Computed values

compound, symmetry, case, theory, remark, result, expt.
L12 Pt3Ag, "Pm-3m, #221", +1% [110] uniaxial strain, r2SCAN meta-GGA, doubtful, N(E) within ~0.2 eV of EF 0.891 states/eV per atom, -
K2MnGeF6, R-3, spins up-up-down, mBEEF, -, maximum spin magnetic moment on a single atom 4.599 μ_B; E − E(FM start) -1.508 meV per Mn atom, -
Sr2Ta3O8, C2/m, -, r2SCAN meta-GGA, -, density ρ 7.464 g/cm^3; mean distance to the closest neighbouring atom 2.100 Å; lattice parameter a 12.04 Å; lattice parameter b 6.362 Å; c 5.217 Å; conventional unit-cell parameter β 109.6 deg, -
CdHfNbC, "P2/m, #10", -, GGA-PBEsol, -, enthalpy of formation -0.5 eV/atom, -
SrGeF6, "Fm-3m, #225", -, SevenNet-0 (machine-learned potential), -, average volume per atom 19 Å^3/atom, -
HfZrCo2B6, "C2/m, #12", lattice parameters set to HfTiCo2B6 values, r2SCAN+rVV10, -, N(E) within ~0.4 eV of EF 0.195 states/eV per atom, -
In3GaSe4, R3m, -1% biaxial strain in the (0001) plane, GW (G0W0@r2SCAN), -, theoretical Eg 1.7 eV, -
V4FeIr5, P4/mmm, -, MACE-MPA-0 (machine-learned potential), -, Voigt–Reuss–Hill shear modulus 117.0 GPa; VRH Young's modulus 304.5 GPa; C11 458.6 GPa; C12 97.22 GPa; C13 194.6 GPa; C33 410.5 GPa, -
thiourea (CH4N2S) phase VI, Pnma, at 2 GPa, r2SCAN+D3(BJ), -, d_max from S to its first coordination shell 1.708 Å; ΔV/V0 -10.26 %, -
TiAl3-type VPt3, -, ferromagnetic order, DFT-LDA, -, total magnetic moment per atom 0.0 Bohr magnetons per atom, "VPt3 (I4/mmm): saturation moment per atom = 0.025 μB (4.2 K, high-field magnetization to 150 kOe)"
Zr6SnBi2, P-62m, -, AM05, -, N(E) within ~0.2 eV of EF 0.445 states/eV per atom, -
NaGaTe2, R-3m, -, PET-OMat-S (machine-learned potential), -, enthalpy of formation -0.4 eV/atom, -
Lu3Ta2N5O2, I4/mmm, -, MACE-MPA-0 (machine-learned potential), -, enthalpy of formation -1.8 eV/atom, -
Mn2NiMoO6, "R3, #146", under 2 GPa, SOGGA11, -, total magnetic moment per atom 0.8 Bohr magnetons per atom, -
InCr5S8, "C2/m, #12", -, HSE06 hybrid DFT, -, total magnetic moment per atom 1.1 Bohr magnetons per atom, -
MoMnPt4Al2, "P4mm, #99", -, r2SCAN meta-GGA, doubtful: it includes the strain energy of another functional's geometry, enthalpy of formation -0.6 eV/atom, -
MgSiO3 post-perovskite, "Cmcm, #63", -, r2SCAN+D3(BJ), -, effective mass of electrons 0.40 m0, -
CH6BF4N3, R3m, at 6 GPa, PET-OMat-S+D3(BJ) (machine-learned potential), -, average volume per atom 7 Å^3/atom, CH6BF4N3 (R3m) at ambient pressure: volume = 9.73 Å³/atom (diffraction)
Mo4GeC2As, "P-6m2, #187", -, r2SCAN meta-GGA, -, enthalpy of formation -0.1 eV/atom, -
In2AlGaSe6, R3m, -1.5% uniaxial strain along [11-20], rev-vdW-DF2, -, hole effective mass mh* harmonically averaged over directions 0.654 m0; strain energy 1.392 meV atom⁻¹; uniaxial stress (tension positive) -1.133 GPa, -
Ti2SeS, P-3m1, -, HSE06 hybrid DFT, -, N(E) within ~0.4 eV of EF 0.455 states/eV per atom, -
PbHg5S2Te4, "P3m1, #156", -, SG4, without LO-TO splitting, highest optical phonon frequency at Γ 243 cm-1, -
CaCdO2, P4/nmm, -, SOGGA, -, average volume per atom 13 Å^3/atom, -
ZrMoN2, "P3m1, #156", -, PET-OMat-S (machine-learned potential), without LO-TO splitting, highest optical phonon frequency at Γ 562 cm-1, -
Nb4W5, "P-3m1, #164", -, GGA-PBEsol, without LO-TO splitting, highest optical phonon frequency at Γ 245 cm-1, -
V7Mn, I4/mmm, -, optB88-vdW, -, average volume per atom 13 Å^3/atom, -
GaNbO4, "C2/m, #12", -0.75% [100] uniaxial strain, HSE06 hybrid DFT, -, theoretical Eg 5.2 eV, -
Mo, "Fm-3m, #225", -, optB88-vdW, -, N(E) within ~0.2 eV of EF 1.275 states/eV per atom; average band velocity magnitude at EF 5.599 10⁵ m/s, -
PbZn7O8, P3m1, -, GGA-PBEsol, -, enthalpy of formation -1.4 eV/atom, -
Hg3ZnS4, "P-43m, #215", P-42m-ordered, HSE06 hybrid DFT, -, theoretical Eg 1.0 eV, -
C18H10S4, P-1, -, HSE06+D3(BJ), -, effective mass of electrons 0.77 m0, -
SrSn2Te3, "P-3m1, #164", -, HSE06 hybrid DFT, -, effective mass of electrons 0.18 m0, -